In$_5$Al$_2$N$_3$As$_4$ (space group R3m) was studied in PET-OMat-S (machine-learned potential), where its formation energy equals 0.0 eV atom⁻¹.
YScAsTe (space group Cm) was studied in rev-vdW-DF2 (remark: doubtful: it includes the strain energy of another functional's geometry), where its formation energy equals -1.4 eV atom⁻¹.
W3GeSi5 (space group Fmm2) was studied in HSE06 (remark: doubtful: it includes the strain energy of another functional's geometry), where its formation energy equals -0.3 eV atom⁻¹.
Within HSE06, Rh$_4$CoGa$_5$ (space group P4/mmm) (remark: doubtful: it includes the strain energy of another functional's geometry) is found to have a formation energy of -0.8 eV atom⁻¹.
MoReS$_4$ (space group Pmmn) was studied in r2SCAN+rVV10 (remark: doubtful: it includes the strain energy of another functional's geometry), where its formation energy equals -0.7 eV atom⁻¹.
Within MACE-MPA-0 (machine-learned potential), A15 Mo3Pt (space group Pm-3n) is found to have a formation energy of -0.1 eV atom⁻¹.
Within PBEsol, PdAu$_8$ (space group I4/mmm) is found to have a formation energy of 0.0 eV atom⁻¹.
Within BEEF-vdW, Cd$_3$TeSe$_2$ (space group C2) (remark: doubtful: it includes the strain energy of another functional's geometry) is found to have a formation energy of -0.4 eV atom⁻¹.
Ba2PtAl (space group R3m) was studied in PET-MAD-S 1.6 (machine-learned potential), where its formation energy equals -0.7 eV atom⁻¹.
ScTiNi (space group Pnma) was studied in r2SCAN, where its formation energy equals -0.4 eV atom⁻¹.
Within HSE06, SrAlSiH (space group P3m1) is found to have a formation energy of -0.5 eV atom⁻¹.
LaAgAl$_4$Ge$_2$ (space group R$\bar{3}$m) was studied in mBEEF (remark: doubtful: it includes the strain energy of another functional's geometry), where its formation energy equals -0.4 eV atom⁻¹.
Within r2SCAN, BaIn2Ga (space group Amm2) is found to have a formation energy of -0.4 eV atom⁻¹.
Within PET-OMAD-S (machine-learned potential), SrZnGa$_2$ (space group Cmcm) is found to have a formation energy of -0.4 eV atom⁻¹.
Within PBEsol, Ba$_2$CaMgCd$_2$P$_2$As$_2$ (space group Cm) is found to have a formation energy of -0.9 eV atom⁻¹.
Within PBEsol, Fe$_6$SiGe$_2$ (space group P$\bar{6}$2m) is found to have a formation energy of -0.2 eV atom⁻¹.
Within PET-OMat-S (machine-learned potential), Zr2CrZn (space group P4/mmm) is found to have a formation energy of -0.1 eV atom⁻¹.
Y$_4$BiTe$_2$S (space group Imma) was studied in WC (remark: doubtful: it includes the strain energy of another functional's geometry), where its formation energy equals -1.4 eV atom⁻¹.
Within r2SCAN+D3(BJ), an ultrathin sheet of SnZnTe$_2$ (space group P6$_3$mc) (1 ML) is found to have a formation energy of -0.2 eV atom⁻¹.
CuI$_2$Br (space group P2$_1$/m) was studied in HSE06 (remark: doubtful: it includes the strain energy of another functional's geometry), where its formation energy equals -0.3 eV atom⁻¹.
Within MACE-MPA-0 (machine-learned potential), MnFeS3 (space group P21/m) is found to have a formation energy of -0.5 eV atom⁻¹.
Pu$_2$RuOsB$_8$ (space group Amm2) was studied in r2SCAN (remark: not the ground state), where its formation energy equals -0.6 eV atom⁻¹.
Measurements on Co2Al5 (P63/mmc) find a formation enthalpy of -290 kJ/mol (experimental value quoted from de Boer et al.). Within r2SCAN, Co$_2$Al$_5$ (space group P6$_3$/mmc) is found to have a formation energy of -0.4 eV atom⁻¹.
TaW$_3$Co$_6$ (space group P1) was studied in HSE06 (remark: doubtful: it includes the strain energy of another functional's geometry), where its formation energy equals 0.5 eV atom⁻¹.